We ran TASK on Al₃PO₇ (R3m, no. 160) and found that its mh* (harmonic average over directions) is 3.485 mₑ. When Sn₄PbSe₅ (I4/m, no. 87) (+2.4% uniaxial strain along [100]) is calculated with SG4, the strain energy per atom is 4.209 meV per atom and the σ (uniaxial, tension positive) is 2.119 GPa. When ZrSeTe (P21/m) (at 4 GPa) is calculated with HSE06+D3(BJ), the calculated band-gap energy is 0.00 eV. We ran MACE-MPA-0 (machine-learned potential) on FeRuCo16 (C2/m) and found that its formation energy per atom is 0.05 eV/atom. When TiMoTaO₆ (P3̄1c, no. 163) (+3% uniaxial strain along [11-20]) is calculated with DFT-PBEsol, the magnetic moment is 0.33 μB/atom. When nickel niobate (P4̄2₁m, no. 113) is calculated with MACE-MPA-0 (machine-learned potential) (remark: without LO-TO splitting), the highest optical phonon frequency at Γ is 827 cm^-1. Measurements on NiNb2O6 (columbite, orthorhombic, Pbcn) find a highest zone-centre phonon of 882 cm⁻¹ (powder, 300 K, micro-Raman). When AgSnSb (F4̄3m, no. 216) is calculated with vdW-DF-cx, the atomic volume is 26.4 Å³/atom. When Ge₂TiSe₂Te₂ (C2/m, no. 12) is calculated with mBEEF (remark: doubtful: it includes the strain energy of another functional's geometry), the formation energy per atom is -0.28 eV/atom.